| formula | symmetry | case | functional | remark | result | observed |
|---|---|---|---|---|---|---|
| α-quartz germanium dioxide | No. 154 | neutral lithium interstitial (Li_i), calculated in a cell of 27 atoms | PBE | - | calculated widest gap in the density of states around E_F 3.123 eV; calculated HOMO-LUMO energy gap ΔE_HL 0.000 eV | undoped GeO2 (hexagonal, quartz type, P3121): band gap 6.6 eV |
| monoclinic LaCu2InO4 | No. 12 | nitrogen on the oxygen site (NO) (2-fold site), with 25% nitrogen and +2% equibiaxial strain parallel to (001) in the ordered crystal's frame | HSEsol | doubtful | calculated widest gap in the density of states around E_F 1.326 eV | - |
| monoclinic ordered Ga0.75Al0.25N | No. 6 | carbon on the nitrogen site (CN) (site 1 of 4), 6.25% C-doped | PBE | doubtful: the moment doesn't fit the electron count, so bands are partly filled on this k-mesh | calculated widest gap in the density of states around E_F 2.043 eV; calculated HOMO-LUMO energy gap ΔE_HL 0.000 eV | Ga0.75Al0.25N (alloy, P63mc): band gap 3.95 eV (film, 106 nm, 300 K, spectroscopic ellipsometry) |
| willemite-II Si3N4 | I-43d | - | r²SCAN | - | calculated widest gap in the density of states around E_F 4.763 eV; calculated HOMO-LUMO energy gap ΔE_HL 4.763 eV | Si3N4 (amorphous): band gap 5.0 eV (stoichiometric) |
| tetragonal bismuth oxyselenide | No. 139 | neutral oxygen vacancy (VO), calculated in a cell of 25 atoms | PBE | - | calculated widest gap in the density of states around E_F 0.643 eV; calculated HOMO-LUMO energy gap ΔE_HL 0.643 eV | - |
| InGaZnO4 | R3m | - | r2SCAN+D3(BJ)-ATM | - | calculated widest gap in the density of states around E_F 1.789 eV; calculated HOMO-LUMO energy gap ΔE_HL 1.789 eV | InGaZnO4 (R-3m): band gap 3.5 eV (single crystal) |
| 2H-molybdenum diselenide | - | neutral molybdenum antisite on the selenium site (MoSe), calculated in a cell of 24 atoms | PBE0 | doubtful | calculated widest gap in the density of states around E_F 1.708 eV; calculated HOMO-LUMO energy gap ΔE_HL 1.708 eV | undoped MoSe2 (2H, P63/mmc): band gap 1.1 eV (bulk, indirect) |
| Ge3SiO8 | C2/m | - | HSE06@PBE | - | calculated widest gap in the density of states around E_F 4.163 eV; calculated HOMO-LUMO energy gap ΔE_HL 4.163 eV | - |
| rhombohedral ordered Ge1.5Si1.5N4 | No. 166 | - | PBE | - | calculated widest gap in the density of states around E_F 1.772 eV; calculated HOMO-LUMO energy gap ΔE_HL 1.772 eV | - |
| rhombohedral chromium silicon telluride | No. 148 | - | HSE06 | - | calculated widest gap in the density of states around E_F 0.604 eV; calculated HOMO-LUMO energy gap ΔE_HL 0.604 eV; largest on-site spin moment 3.399 μ_B | band gap 0.4 eV (layered rhombohedral R-3, single crystal, 300 K, UV-visible absorption), ordered moment 2.8 μB (rhombohedral van der Waals layered, single crystal, for Cr, 2 K, isothermal magnetization) |
| monoclinic TlBiF4 | No. 4 | neutral fluorine vacancy (VF) (site 2 of 4), calculated in a cell of 24 atoms | HSE06@PBE | - | calculated widest gap in the density of states around E_F 2.113 eV; calculated HOMO-LUMO energy gap ΔE_HL 1.780 eV; M_tot per cell 1 μ_B; largest on-site spin moment 0.298 μ_B | - |
| Cd4SeTe3 | R3m | V substituting for Cd (site 1 of 4), 6.25% V | PBE | doubtful: the moment doesn't fit the electron count, so bands are partly filled on this k-mesh | calculated widest gap in the density of states around E_F 0.271 eV; calculated HOMO-LUMO energy gap ΔE_HL 0.000 eV | - |
| orthorhombic Ga2AlPAs2 | No. 44 | neutral phosphorus antisite on the gallium site (PGa), calculated in a cell of 30 atoms | HSE06@PBE | - | calculated widest gap in the density of states around E_F 0.844 eV; calculated HOMO-LUMO energy gap ΔE_HL 0.555 eV | - |
| rhombohedral AgAsS2 | No. 148 | neutral silver self-interstitial (Ag_i), calculated in a cell of 24 atoms | PBE | - | calculated widest gap in the density of states around E_F 0.215 eV; calculated HOMO-LUMO energy gap ΔE_HL 0.000 eV | undoped AgAsS2 (phase not stated): band gap 2.08 eV (295 K, indirect, polarization perpendicular to crystal axis, indirect absorption edge) |
| cubic zinc oxide | No. 216 | mercury on the zinc site (HgZn), substituted fraction x = 1/16 | HSE06@PBE | - | calculated widest gap in the density of states around E_F 1.985 eV; calculated HOMO-LUMO energy gap ΔE_HL 1.985 eV | undoped ZnO (zinc blende, F-43m): band gap 3.27 eV |
| monoclinic K5SnAs3 | No. 14 | - | HSE06 | - | calculated widest gap in the density of states around E_F 1.259 eV; calculated HOMO-LUMO energy gap ΔE_HL 1.259 eV | - |
| Sn2GeSiO8 | Cmmm | neutral O vacancy (next to 1 Si), 24-atom cell | WC | - | calculated widest gap in the density of states around E_F 1.217 eV; calculated HOMO-LUMO energy gap ΔE_HL 1.217 eV | - |
| lithium hydroxide | - | neutral oxygen vacancy (VO) in a sheet, calculated in a cell of 24 atoms | HSE06@PBE | - | calculated widest gap in the density of states around E_F 4.509 eV; calculated HOMO-LUMO energy gap ΔE_HL 4.509 eV | - |
| tetragonal Sr4As2O | No. 139 | barium on the strontium site (BaSr) (10-fold site), substituted fraction x = 1/20 | PBE | - | calculated widest gap in the density of states around E_F 1.098 eV; calculated HOMO-LUMO energy gap ΔE_HL 1.098 eV | - |
| layered hexagonal aluminum nitride | No. 194 | neutral hydrogen interstitial (H_i), calculated in a cell of 48 atoms | PBEsol | - | calculated widest gap in the density of states around E_F 1.899 eV; calculated HOMO-LUMO energy gap ΔE_HL 0.427 eV | undoped AlN (hexagonal): band gap 6.2 eV (300 K, direct) |
| La2Si3O9 | P63/m | Ga substituting for Si, 1 in 6 | HSE06 | - | calculated widest gap in the density of states around E_F 5.691 eV; calculated HOMO-LUMO energy gap ΔE_HL 0.197 eV; M_tot per cell 1 μ_B; largest on-site spin moment 0.185 μ_B | - |
| trigonal GaAlB2N4 | No. 156 | - | PBE | - | calculated widest gap in the density of states around E_F 3.617 eV; calculated HOMO-LUMO energy gap ΔE_HL 3.617 eV | - |
| monoclinic Mg4ZrTiO8 | No. 12 | neutral magnesium vacancy (VMg) (4-fold site), calculated in a cell of 28 atoms | PBEsol | - | calculated widest gap in the density of states around E_F 2.400 eV; calculated HOMO-LUMO energy gap ΔE_HL 0.000 eV | - |
| GeSi9 | Cm | In substituting for Si (site 1 of 9), 1 in 27 | PBEsol | doubtful: the k-points may have missed a band edge, or a crossing of bands | calculated widest gap in the density of states around E_F 0.394 eV | - |